First-principles data

According to DFT (r2SCAN), BaCa2Sn4SrZn4 (C2/m) has an a-axis length of 19.52 Å, a lattice parameter b of 4.613 Å, a cell length c of 7.977 Å, a ρ_calc of 5.275 g/cm3, a mean nearest-neighbour distance of 2.906 Å and an interaxial angle β in the conventional cell of 114.1 °.
At the DFT-PBEsol level, AuBiAs (P213) shows a ΔEf of 0.0 eV atom⁻¹.
According to GW (G0W0@PBEsol), AlB2 (aluminum diboride) (P6/mmm) (-1% uniaxial strain along [1-100]) has a computed energy gap of 0.0 eV.
At the DFT-PBEsol level, CsVF6 (cesium hexafluorovanadate(V)) (F-43m) shows a volume of 23 A^3/atom.
According to PET-OMat-S (machine-learned potential), AuSn (R-3m) has a ΔE relative to P63/mmc of 55.66 meV per atom.
According to DFT-PBEsol, GaMnNiRh (Pmmm) has an orbital moment m_orb of the most strongly magnetic element of 0.017 μB, a Hill shear modulus of 77.48 GPa, an E_VRH of 204.8 GPa, a Hill-averaged Poisson ratio of 0.322, a longitudinal acoustic velocity (polycrystalline average) of 5.609 km s⁻¹ and a polycrystalline transverse sound velocity of 2.875 km s⁻¹.
At the r²SCAN+D4 level, Au3La3Sb4 (I-43d) shows a ΔEf of -1.1 eV atom⁻¹.
At the PET-OMat-S (machine-learned potential) level, LiNi5P (P4/mmm) (+1.5% uniaxial strain along [110]) shows a ΔE vs. the undeformed cell of 1.332 meV per atom and a uniaxial stress (tension positive) of 2.455 GPa.
At the DFT-PBEsol level, AlN4Ti4 (I4/m) shows an elastic constant C33 of 541.9 GPa, an elastic constant C44 of 131.5 GPa, a Hill-averaged Poisson ratio of 0.258, a longitudinal acoustic velocity (polycrystalline average) of 9.129 km s⁻¹, a polycrystalline transverse sound velocity of 5.211 km s⁻¹ and a ΘD (elastic) of 797.4 K.
At the hybrid DFT (HSE06) level, CGe3Si2 (Cm) (+2% biaxial strain in the (001) plane) shows an average DOS within approximately ±0.2 eV of the Fermi level of 0.018 states/eV per atom.
According to DFT-PBEsol, In6O12SSr4 (I-43m) has a volume of 22 A^3/atom.
At the HSE06+D3 level, COTe (R3m) shows an effective mass of electrons of 1.14 mₑ.
At the evGW0@r²SCAN level, Br6CsGa (P1) shows a computed min. direct gap of 5.489 eV.
According to DFT (r2SCAN), hexagonal Fe3Ge has an a-axis length of 5.175 Å, a cell length c of 4.230 Å, a ρ_calc of 8.130 g/cm3 and a mean nearest-neighbour distance of 2.519 Å. When it is measured, a = 5.174, c = 4.222 Å (DO19 (Ni3Sn type), powder, X-ray diffraction).
According to vdW-DF-cx, Cd2SSe2Zn (Cmc21) (+1.2% uniaxial strain along [100]) has an effective mass of electrons of 0.10 mₑ.
According to DFT (r2SCAN), B2 ScRh (Pm-3m) has a ΔEf of -1.1 eV atom⁻¹. In the lab, ScRh (Pm-3m) shows a formation enthalpy of -189 kJ/mol, or -0.979 eV/atom.
At the DFT-PBEsol level, O4Te3U4 (I4/mmm) (+1.5% uniaxial strain along [001]) shows a largest local magnetic moment (spin contribution) of 1.894 μB, a ΔE vs. the undeformed cell of 0.703 meV per atom and a uniaxial stress (tension positive) of 0.781 GPa.
According to Stillinger-Weber (force field), Cd3Hg3S2Te4 (P3m1) has a compression modulus of 48 GPa.
According to MACE-MPA-0 (machine-learned potential), Ir6TaTi (P-6m2) has a volume of 15 A^3/atom.
At the SevenNet-0 (machine-learned potential) level, Hg2MgTe3 (Cc) shows a lowest q = 0 optical phonon frequency ν_opt (minus sign if imaginary) of 21.97 cm-1.
According to DFT-PBEsol, Al5As4In2P3 (R3m) has a harmonic mean of the directional hole effective masses of 0.256 mₑ.
At the PBEsol+SOC level, Mo2S4Ta (C2/m) (on the lattice of VMo2S4) shows an average DOS within approximately ±0.2 eV of the Fermi level of 0.531 states/eV per atom.
At the DFT-PBEsol level, Ag5Zn3 (P2/m) shows a volume of 16 A^3/atom.
At the DFT (LDA) level, Mn3NP (Cmcm) (spins ferromagnetic) shows an average DOS within approximately ±0.4 eV of the Fermi level of 0.865 states/eV per atom, a spin polarization ratio near the Fermi energy of -27.91 % and a largest local magnetic moment (spin contribution) of 2.122 μB.